compound & space group & case & functional & remark & result & measured \\
\hline
GaAlAs$_{2}$ & No. 31 & in the GaAlP$_{2}$ lattice & MACE-MPA-0+D3(BJ) (machine-learned potential) & - & Hill shear modulus 29.67 GPa; VRH-averaged elastic modulus E 82.34 GPa; ν$_{H}$ 0.388; speed of sound (longitudinal, polycrystalline) 5.654 km s⁻¹; transverse sound velocity v$_{t}$ of the polycrystalline aggregate 2.421 km s⁻¹; Debye temperature from elastic constants 299.0 K & - \\
InBAsSb & No. 25 & - & PET-OMat-S (machine-learned potential) & doubtful: it relaxed to a cell whose proportions differ from the given one's by over 8% & Hill shear modulus 14.41 GPa; VRH-averaged elastic modulus E 39.99 GPa & - \\
Sb2Te2ClI & P3m1 & - & PET-OMAD-S+D3(BJ) (machine-learned potential) & - & Hill shear modulus 14.34 GPa; VRH-averaged elastic modulus E 37.41 GPa; second-order elastic constant C$_{11}$ 51.05 GPa; second-order elastic constant C$_{12}$ 25.77 GPa; second-order elastic constant C$_{13}$ 22.92 GPa; second-order elastic constant C$_{33}$ 43.23 GPa & - \\
VNbMo$_{2}$ & No. 10 & - & PET-OMAD-S (machine-learned potential) & - & Hill shear modulus 58.64 GPa; VRH-averaged elastic modulus E 160.8 GPa; ν$_{H}$ 0.371; speed of sound (longitudinal, polycrystalline) 5.594 km s⁻¹; transverse sound velocity v$_{t}$ of the polycrystalline aggregate 2.531 km s⁻¹; Debye temperature from elastic constants 342.8 K & - \\
PbCdSn2S4 & C2/m & - & MACE-MPA-0 (machine-learned potential) & - & Hill shear modulus 17.23 GPa; VRH-averaged elastic modulus E 42.77 GPa; ν$_{H}$ 0.241; speed of sound (longitudinal, polycrystalline) 3.000 km s⁻¹; transverse sound velocity v$_{t}$ of the polycrystalline aggregate 1.752 km s⁻¹; Debye temperature from elastic constants 197.0 K & - \\
V$_{2}$PdNiSi$_{2}$ & No. 160 & - & PET-OMat-S (machine-learned potential) & - & Hill shear modulus 18.76 GPa; VRH-averaged elastic modulus E 53.89 GPa; second-order elastic constant C$_{11}$ 176.7 GPa; second-order elastic constant C$_{12}$ 114.4 GPa; second-order elastic constant C$_{13}$ 124.9 GPa; second-order elastic constant C$_{33}$ 190.4 GPa & - \\
rock-salt AgCl & Fm-3m & - & LAK & - & Hill shear modulus 8.49 GPa; VRH-averaged elastic modulus E 24.01 GPa; second-order elastic constant C$_{11}$ 62.93 GPa; second-order elastic constant C$_{12}$ 37.73 GPa; second-order elastic constant C$_{44}$ 6.49 GPa & shear modulus 7.1 GPa, Young's modulus 20 GPa, C11 60.1 GPa (single crystal, 293 K, ultrasonic), C12 36.2 GPa (NaCl type, single crystal, 298 K), C44 6.2 GPa (295 K) \\
ε-Cu$_{3}$Sn & No. 59 & - & MACE-MPA-0 (machine-learned potential) & - & Hill shear modulus 35.51 GPa; VRH-averaged elastic modulus E 96.01 GPa; ν$_{H}$ 0.352; speed of sound (longitudinal, polycrystalline) 4.180 km s⁻¹; transverse sound velocity v$_{t}$ of the polycrystalline aggregate 1.997 km s⁻¹; Debye temperature from elastic constants 274.7 K & shear modulus 46.7 GPa (ultrasonic pulse-echo), Young's modulus 108.3 GPa (293 K, static compression test), Poisson's ratio 0.33 (orthorhombic Cu3Ti type) \\